With r2SCAN+rVV10, we obtain for C5H4Br2CuN in P21/c a volume of 13.2 Å³ per atom. When it is measured, the volume is 13.69 Å³/atom (298 K, diffraction).
With r2SCAN meta-GGA, we obtain for K2CrZr2S6 in C2/m a volume of 23.6 Å³ per atom.
Calculations on Pd3PtZn6 in P21/m with r2SCAN meta-GGA yield a volume of 14.1 Å³ per atom.
Calculations on BaSn2O3 in Pnna with r2SCAN meta-GGA yield a volume of 20.9 Å³ per atom.